Computed values

Crystal  Space group  Case  Theory  Result  expt.
AlSiCN  Pmc2_1  -  r²SCAN+rVV10  formation energy -0.80 eV per atom  -
La3ZnO (101) surface  Imma  -  DFT-r2SCAN  non-dissociative N2 adsorption energy with the r2SCAN functional -2.55 eV  -
telluronevskite (Bi3TeSe2)  -  neutral vacant Se site (VSe)  r²SCAN+rVV10  vacancy-induced Δμ_tot 0.00 Bohr magnetons  -
Lu2Pd2Sn (310) surface  P4/mbm  -  DFT-r2SCAN  electron work function 4.01 eV  -
Y5Ga3  P6_3/mcm  -  DFT-r2SCAN  elongation of the Wulff shape 1; flatness of the crystal's equilibrium form 1.136; area fraction of the dominant facet family in the Wulff shape 29 %; Wulff-averaged surface energy 1.13 J/m²; nanoparticle formation energy (size 5 nm) -0.352 eV per atom; degree of sphericity of the equilibrium crystal habit 0.97  -
ZnIn2SnN4  Pmn2_1  -  DFT-r2SCAN  mass density 6.71 g/cc; formation energy ΔEcp relative to the most competing phases 6 meV/atom; atomization energy per atom 3.66 eV per atom  -
Zn2SnGeSb4  I-4  -  DFT-HSE06  net spin moment 0.00 Bohr magnetons per atom  -
tetragonal scheelite BiVO4  I41/a  -  DFT-HSE06  computed E_gap 3.29 eV  -
Ag5SbS4  Cmc21  -  DFT-HSE06  computed minimum direct band gap 1.57 eV  band gap 1.62 eV (stephanite, powder, diffuse reflectance spectroscopy)
Na4MgF6  R-3c  -  DFT-r2SCAN  formation energy -3.15 eV per atom  -
Ba3Sn2O7  I4/mmm  -  DFT-r2SCAN  computed minimum direct band gap 2.95 eV  -
Mo9Se11  P63/m  (10-10) surface  DFT-r2SCAN  H adsorption energy (r2SCAN) -0.02 eV; S adsorption energy (r2SCAN) -0.07 eV; difference in adsorption energies (H minus S) at the r²SCAN level 0.05 eV  -
ScInSe2  R-3m  start: HSE06  G₀W₀@HSE06  minimum direct G0W0 band gap (HSE06 starting point) 1.95 eV; minimum direct gap minus fundamental gap (G0W0 on HSE06) 1.05 eV  -
Hf2TaSi2  P4/mbm  -  DFT-r2SCAN  formation energy -0.84 eV per atom  -
Y7Ag3 (10-10) surface  P6_3mc  -  DFT-r2SCAN  specific surface energy 1.04 J/m²  -
Ag3ZrTe4  P-43m  -  r²SCAN+rVV10  cell volume per atom 31.9 Å^3/atom  -
Ba3Fe10SnO20 (100) surface  C2/m  -  DFT-r2SCAN  molecular adsorption energy of CH4 with the functional used -0.18 eV  -
antifluorite Mg2Ge  Fm-3m  -  DFT-r2SCAN  compression modulus 56 GPa  bulk modulus 54.6 GPa (Voigt average from measured stiffnesses)
ZrSnO4  P2/c  -  r²SCAN+rVV10  mass density 6.26 g/cc; formation energy ΔEcp relative to the most competing phases 43 meV/atom; atomization energy per atom 6.31 eV per atom  -
BaGa2I6 (2-1-16) surface  R3  -  r²SCAN+rVV10  specific surface energy 0.21 J/m²  -
La2Pd2Ga  P4/mbm  -  DFT-r2SCAN  cell volume per atom 23.7 Å^3/atom  -
NdHfIr  P4/nmm  -  DFT-r2SCAN  shear modulus μ 25 GPa; Young's modulus (Y) 69 GPa  -
Pb3O2I2  Pnma  -  DFT-r2SCAN  formation energy -1.10 eV per atom  -
Nb2VO6  P4_2/mnm  -  DFT-r2SCAN  formation energy -2.82 eV per atom  -